{"formula": "Sr2Ca2Bi2O", "sg": "I4/mmm", "case": "n-type carriers", "xc": "HSE06 + spin-orbit coupling", "S at carrier concentration 1e+18 cm⁻³ and T = 900 K [uV/K]": -425, "S at carrier concentration 1e+19 cm⁻³ and T = 900 K [uV/K]": -282, "S at carrier concentration 1e+20 cm⁻³ and T = 900 K [uV/K]": -124}
{"formula": "ordered Cd0.2Zn0.8S", "sg": "P3m1", "case": "n-type carriers", "xc": "HSE06 + spin-orbit coupling", "S at carrier concentration 1e+18 cm⁻³ and T = 900 K [uV/K]": -436, "S at carrier concentration 1e+19 cm⁻³ and T = 900 K [uV/K]": -240, "S at carrier concentration 1e+20 cm⁻³ and T = 900 K [uV/K]": -72}
{"formula": "SrCoF6", "sg": "C2/m", "xc": "r2SCAN+U", "ΔEf [eV atom⁻¹]": -2.76}
{"formula": "PrRhGe3", "sg": "I4mm", "xc": "DFT (r2SCAN)", "⟨v_F²⟩^(1/2) [×10⁶ m/s]": 0.64, "ħω_ln [meV]": 14, "root-mean-square phonon energy ħω_2 weighted by electron–phonon coupling [meV]": 17, "EPC constant λ × second moment of the phonon energy ⟨ω²⟩ [meV²]": 120, "phonon energy at which the cumulative electron-phonon coupling λ(ω) reaches half its total [meV]": 13, "energy of the highest-frequency phonon mode [meV]": 34}
{"formula": "AgNiGaF6", "sg": "P-31c", "xc": "r2SCAN+U", "net magnetic moment μ [μ_B/atom]": 0.22}
{"formula": "CdZn3O4", "sg": "P3m1", "xc": "DFT (r2SCAN)", "remark": "signs depend on the cell's orientation", "e15 [C/m²]": -0.62, "e22 [C/m²]": 0.12, "e31 [C/m²]": -0.52, "e33 [C/m²]": 1.14}
{"formula": "ZnAs2", "sg": "P21/c", "xc": "DFT (r2SCAN)", "static dielectric constant ε0": 12.8, "observed": "static permittivity 15"}
{"formula": "Ba2TiO4", "sg": "P21/c", "xc": "DFT (r2SCAN)", "electron–LO-phonon coupling constant αe": 3.75, "Eb (electron polaron) [meV]": 178, "m*_pol (electron) [mₑ]": 2.6, "Fröhlich coupling constant α for holes": 6.41, "average ħω_LO [meV]": 45}
{"formula": "Hf2Pt2InSb", "sg": "I-42d", "xc": "HSE06 + spin-orbit coupling", "number density of carriers of each sign without doping at 600 K [cm⁻³]": 2.9e+15, "number density of carriers of each sign without doping at 900 K [cm⁻³]": 2e+17}
{"formula": "Sr3InP3", "sg": "Pnma", "case": "n-type carriers", "xc": "HSE06 + spin-orbit coupling", "S at carrier concentration 1e+18 cm⁻³ and T = 300 K [uV/K]": -426, "S at carrier concentration 1e+19 cm⁻³ and T = 300 K [uV/K]": -235, "S at carrier concentration 1e+20 cm⁻³ and T = 300 K [uV/K]": -89}
{"formula": "AgCuZnSnTe4", "sg": "I-4", "xc": "r2SCAN+rVV10", "phonon contribution to the Helmholtz free energy (T = 50 K) [meV per atom]": 20, "phonon contribution to the Helmholtz free energy (T = 100 K) [meV per atom]": 12, "phonon contribution to the Helmholtz free energy (T = 200 K) [meV per atom]": -16, "phonon contribution to the Helmholtz free energy (T = 298 K) [meV per atom]": -56, "phonon contribution to the Helmholtz free energy (T = 600 K) [meV per atom]": -224, "phonon contribution to the Helmholtz free energy (T = 1000 K) [meV per atom]": -506}
{"formula": "Ba3Al2N4", "sg": "Pnna", "case": "temperature: 600 K", "xc": "DFT (r2SCAN)", "median heat-carrier MFP [nm]": 2.7, "v_median of heat-carrying phonons [km/s]": 2.3, "median τph (heat carriers) [ps]": 0.68}